Benchmark for K3Bi2(AsO4)3 (C2/c)

### Volume
| source | value | notes |
|---|---|---|
| expt. | 15.38 Å³/atom | 293 K, diffraction |
| r2SCAN meta-GGA | 15.43 Å³/atom | calculated |